compound; space group; system; functional; remark; result; experiment
rhombohedral graphite (C); R-3m; started as C2/m; LDA; -; "energy relative to the R-3m (form 1) structure -4.36 meV/atom; shear modulus (Hill average) 121.4 GPa; Young's modulus (Hill average) 292.1 GPa; elastic constant C11 1109 GPa; elastic constant C12 199.4 GPa; elastic constant C13 -4.40 GPa"; C (diamond, Fd-3m): shear modulus = 511.1 GPa (single crystal, unrelaxed, resolved on {111}<110> slip system, from measured elastic constants), Young's modulus = 1000 GPa
rutile tin dioxide; P4_2/mnm; +1.5% [100] uniaxial strain; PW91; without LO-TO splitting; top optical phonon 717 cm⁻¹; unstrained SnO2 (P42/mnm): highest zone-centre phonon = 781 cm⁻¹ (Raman)
YCo3B2; P6/mmm; +3% biaxial strain in the (0001) plane; GGA-PBE; -; "lattice constant a 5.150 Å; lattice constant c 2.933 Å; density 7.081 g/cm³; mean distance to the nearest neighbour 2.229 Å; shortest distance from Y to its first shell of neighbours 2.933 Å; longest distance from Y to its first shell of neighbours 2.974 Å"; unstrained YCo3B2 (P6/mmm): a = 5.032, c = 3.025 Å (X-ray diffraction)
zinc oxide; -; +0.8% [1-100] uniaxial strain; MACE-MPA-0 (machine-learned potential); without LO-TO splitting; top optical phonon 502 cm⁻¹; ZnO (P63mc): highest zone-centre phonon = 552 cm⁻¹ (the silent B1 mode, at 10 K, by inelastic neutron scattering, on a single crystal)
CuSnO2; -; sheet; revPBE; -; calculated band gap 0.00 eV; -
GaInN2; P3m1; -; LDA; -; "density 6.755 g/cm³; mean distance to the nearest neighbour 1.977 Å; lattice constant a 3.324 Å; lattice constant c 5.460 Å; mean distance from the Ga site to its 4 nearest neighbours 1.981 Å"; -
La2TiFeO6; P4/mmm; -; SevenNet-0 (machine-learned potential); -; volume 12.6 Å³ per atom; -
MoW3S2Se6; -; sheet, biaxially strained in plane by -1.5%; Stillinger-Weber (force field); -; "energy relative to the unstrained cell 6.493 meV/atom; mean in-plane stress, positive in tension -2.348 N/m"; -
WMoSe4; P-6m2; +2.25% biaxial strain in the (0001) plane, other dimensions held; TASK; -; calculated band gap 0.84 eV; Mo0.5W0.5Se2 (monolayer, P63/mmc): optical gap = 1.57 eV (monolayer, 300 K, photoluminescence)
TiFeCl6; R3; -; rVV10; -; "lattice constant a 6.107 Å; lattice constant c 17.15 Å; density 2.846 g/cm³; mean distance to the nearest neighbour 2.391 Å"; -
HfZr2TiO8; C222; +1.6% strain along [001], no Poisson relaxation; GGA-PBEsol; -; "energy relative to the unstrained cell 2.862 meV/atom; uniaxial stress, positive in tension 4.213 GPa"; -
Sr10Ge3Si3; F222; ε_biax = +1.5% in the (100) plane; PET-OMAD-S (machine-learned potential); -; volume 32.3 Å³ per atom; -
HfZrS3O; Immm; ordering with Imm2 symmetry, 57% of pairs unlike; GGA-PBE; -; "density 5.152 g/cm³; mean distance to the nearest neighbour 2.341 Å; lattice constant a 7.321 Å; lattice constant b 7.768 Å; lattice constant c 8.657 Å"; -
Al3PAs2; P3m1; -; PBE+D3(BJ); -; volume 21.9 Å³ per atom; -
CsCl-type AlRh; -; -; SevenNet-l3i5 (machine-learned potential); -; volume 13.6 Å³ per atom; -
trigonal tellurium; -; +1.6% [11-20] uniaxial strain; LDA; -; lowest optical phonon at the zone centre (negative if imaginary) 80.46 cm⁻¹; -